Calculated properties

formula, symmetry, case, method, remark, result, lab value
Ba3Y2O6, Cmce, -, HSE06, -, calculated minimum direct energy gap 4.03 eV, -
LiRhP2O7, P21, -, r²SCAN+D4, -, shear modulus of elasticity 52 GPa; Young's modulus of elasticity 129 GPa, -
CaBi2O4, "P42/mbc, no. 135", -, r2SCAN, -, volume 19.5 Å3/atom, -
ErNi2B2(021) surface, "C2/c, no. 15", no spin, r2SCAN, -, E_vac − EF 4.16 eV, -
TlIn2GaO4(OH)4, "P21, no. 4", -, HSE06+D3, -, volume 9.5 Å3/atom, -
CsAg2Te2, "I4/mmm, no. 139", slab: large, r2SCAN, −0.15 eV on another face, adsorption energy of COOH relative to that of HCOO at the r²SCAN level 0.2 eV, -
CsAcTa2O7, "P4/mmm, no. 123", -, r2SCAN, -, volume 16.1 Å3/atom, -
SbSe2, "C2/m, no. 12", -, r²SCAN+rVV10, -, D_calc 5.64 g/cm3; signed distance to the hull of all other phases (positive above) -2 meV/atom; atomisation energy per atom 2.98 eV per atom, -
La5Te4, "I4/m, no. 87", -, r2SCAN, -, net magnetization 0.00 μB/atom, -
ScHf2NbCo8, "R3m, no. 160", neutral missing scandium atom, r2SCAN, -, ΔM_tot per vacancy -0.70 Bohr magnetons, -
Ba3Ir2O7, "I4/mmm, no. 139", -, r2SCAN, -, maximum atomic magnetic moment μ_max 0.36 Bohr magnetons; saturation magnetisation μ_0M_s 0.00 T; abs((N_↑ − N_↓)/(N_↑ + N_↓)) at EF 0.00 %; ferromagnetic stabilization energy relative to the lowest competing magnetic order -6 meV per magnetic atom, -
Sr3Pu2O7(100) surface, "Cmc21, no. 36", slab: large, the study of adsorption in HSE06+D4 (starting from r²SCAN+rVV10's structures), -, adsorption energy E_ads of CO calculated using HSE06 with the D4 dispersion correction -1.17 eV, -
WSi2O6, "C2/c, no. 15", -, r²SCAN+U, -, D_calc 4.93 g/cm3; signed distance to the hull of all other phases (positive above) 72 meV/atom, -
B-type Ho2O3(401) surface, -, -, r2SCAN, -, γ_surf 1.12 J/m², -
BaLa9As8SeS, Pmmm, -, r²SCAN+rVV10, -, shear modulus of elasticity 42 GPa; Young's modulus of elasticity 104 GPa, -
Hg2GeTe2Se2, "C2, no. 5", -, r²SCAN+rVV10, -, D_calc 7.10 g/cm3; signed distance to the hull of all other phases (positive above) 28 meV/atom; atomisation energy per atom 2.45 eV per atom, -
Bi3Se4, "R-3m, no. 166", -, r²SCAN+D4, -, volume 29.4 Å3/atom, volume = 29.67 Å³/atom (diffraction)
diamond-cubic Ge, Fd-3m, -, r²SCAN+rVV10, -, D_calc 5.34 g/cm3; signed distance to the hull of all other phases (positive above) -1 meV/atom; atomisation energy per atom 4.06 eV per atom, "density = 5.36 g/cm³ (298 K), cohesive energy = 3.85 eV per atom (experimental)"
TiV2O7(10-1) surface, "C2/c, no. 15", -, r²SCAN+U+rVV10, -, E_vac − E_VBM 7.96 eV, -
BaMo2O5F4, "P21, no. 4", -, r²SCAN+rVV10, -, volume 13.8 Å3/atom, -
In3N, "Pm-3m, no. 221", -, r2SCAN, -, net magnetization 0.00 μB/atom, -
anti-Ruddlesden–Popper Ca4Bi2O, -, -, r²SCAN+rVV10, -, compression modulus 51 GPa, -
Ba3Cu2In2O5Se2(105) surface, "I4/mmm, no. 139", -, r2SCAN, -, E_vac − EF 3.18 eV, -
RbK2Tl2In2I7, I4/mmm, -, HSE06, -, calculated minimum direct energy gap 2.59 eV; calculated electronic band gap Eg with SOC included 2.30 eV; D_calc 4.40 g/cm3; signed distance to the hull of all other phases (positive above) 7 meV/atom, -
Y6BeC5, "P63/mcm, no. 193", -, HSE06, -, calculated VBM–CBM gap 0.00 eV, -
Ba23Sr6CuO30, "P1, no. 1", -, PBE0, -, D_calc 5.78 g/cm3, -
ZnSc3Ga5TiO15, "C2/m, no. 12", -, r2SCAN, -, enthalpy of formation -2.72 eV per atom, -
TlGa2(BO3)3, "P-62c, no. 190", -, r2SCAN, -, high-frequency dielectric constant ε∞ (r2SCAN) 3.83, -
KMgAs, P4/nmm, "(100) surface, atoms: as cut", band alignment in G0W0 (on r²SCAN's bands), -, IP (G0W0) 4.96 eV; G0W0 electron affinity 2.51 eV, -
Tl2WO4, "C2, no. 5", -, r²SCAN+rVV10, -, calculated VBM–CBM gap 3.49 eV, -
CaMg2Zr3N6(130) surface, "Fddd, no. 70", -, r2SCAN, -, E_vac − E_VBM 3.82 eV, -
CaLu2O4, Cmcm, -, r2SCAN, -, volume 13.3 Å3/atom, CaLu2O4 (Pnma): volume = 13.29 Å³/atom (diffraction)